Simulation summary

We ran HSE06 hybrid DFT on CuCdGaS3(010) (Cm) (film 7.7 angstroms in thickness) and found that its theoretical lowest direct band-gap energy E_dir is 2.428 eV. When Ge2ZrF8 (C2/m) is calculated with HISS, the theoretical lowest direct band-gap energy E_dir is 6.441 eV. When Ba2Nb2O7(110) (C2/m) (film 18.6 angstroms in thickness) is calculated with DFT (PBEsol), the theoretical lowest direct band-gap energy E_dir is 4.139 eV. We ran HSE06 hybrid DFT on Ge2Si5(100) (C2/m) (H-terminated 15.7 Å slab) and found that its theoretical lowest direct band-gap energy E_dir is 1.453 eV and its surface energy referenced to the bulk and molecular H2 is 0.356 J/m^2. We ran HSE06 hybrid DFT on MgH2OCl2(001) (Pnma) (film 11.3 angstroms in thickness) and found that its theoretical lowest direct band-gap energy E_dir is 3.745 eV. We ran r2SCAN meta-GGA on BeCd3S2Te2 (R3m) and found that its theoretical lowest direct band-gap energy E_dir is 0.580 eV. When BaSnNb2O8(100) (C2/m) (film 9.0 angstroms in thickness) is calculated with r2SCAN+SOC, the theoretical lowest direct band-gap energy E_dir is 2.072 eV. We ran HISS on a 2D slab of Ta2W2O11 (R-3m) (layer count 2) and found that its theoretical lowest direct band-gap energy E_dir is 5.156 eV. We ran rev-vdW-DF2 on ε-indium monoselenide and found that its theoretical lowest direct band-gap energy E_dir is 0.149 eV. In the lab, it shows a band gap of 1.31 eV (4 K, near-band-edge photoluminescence peak). We ran DFT-LDA on Rb5Cl4I(100) (C2/m) (film 6.8 angstroms in thickness) and found that its theoretical lowest direct band-gap energy E_dir is 2.604 eV. When the (11-20) surface of B4P3As (P3m1) (4.8 Å film) is calculated with DFT (PBEsol) (remark: doubtful: the gap is so narrow that the bands may be crossed or inverted), the theoretical lowest direct band-gap energy E_dir is 0.388 eV. When UCo (I213) is calculated with HSE06 hybrid DFT, the theoretical lowest direct band-gap energy E_dir is 0.158 eV. We ran DFT (PBEsol) on Cd3S2Te(010) (Fdd2) (film 12.8 angstroms in thickness) and found that its theoretical lowest direct band-gap energy E_dir is 1.307 eV. We ran PBEsol+SOC on a (100)-oriented film of Rb2AuCuTe2 (~8 Å thick, indexed on the ordered crystal's axes, outermost Rb replaced by Tl) (remark: doubtful: the gap is so narrow that the bands may be crossed or inverted) and found that its theoretical lowest direct band-gap energy E_dir is 0.016 eV. We ran r2SCAN meta-GGA on Ga2Al3PAs4(100) (Imm2) (film 8.0 angstroms in thickness) and found that its theoretical lowest direct band-gap energy E_dir is 1.925 eV. We ran OFR2 on the (10-10) surface of Zn6Se5Te (P31m) (18.1 Å film) and found that its theoretical lowest direct band-gap energy E_dir is 1.704 eV. We ran HSE06 hybrid DFT on Ag5Te2Se(110) (C2/c) (film 8.7 angstroms in thickness) and found that its theoretical lowest direct band-gap energy E_dir is 0.223 eV. We ran HSE06 hybrid DFT on Cd5OS4(100) (I-4m2) (film 6.1 angstroms in thickness) (remark: doubtful: the cells may differ in a second way, such as a distortion that only some of them made, so their differences needn't come from the stated change) and found that its theoretical lowest direct band-gap energy E_dir is 1.960 eV. When HfZrSnSe6 (R3) is calculated with HSE06+D3, the theoretical lowest direct band-gap energy E_dir is 1.372 eV. When Y4N2S2Se (C2/m) is calculated with HISS, the theoretical lowest direct band-gap energy E_dir is 2.786 eV and the hole effective mass (harmonic mean over directions) is 0.567 m0. When In2SnS(110) (I-42d) (film 6.6 angstroms in thickness) is calculated with HSE06 hybrid DFT, the theoretical lowest direct band-gap energy E_dir is 0.710 eV. When GeSi2(010) (P21/m) (H-terminated 7.8 Å slab) is calculated with HISS, the theoretical lowest direct band-gap energy E_dir is 2.218 eV. When the (001) surface of CsI2Br (Pnma) (9.7 Å film) is calculated with TASK, the theoretical lowest direct band-gap energy E_dir is 2.627 eV. We ran HSE06 hybrid DFT on Sc2S2Se(100) (Immm) (film 11.1 angstroms in thickness) and found that its theoretical lowest direct band-gap energy E_dir is 2.177 eV.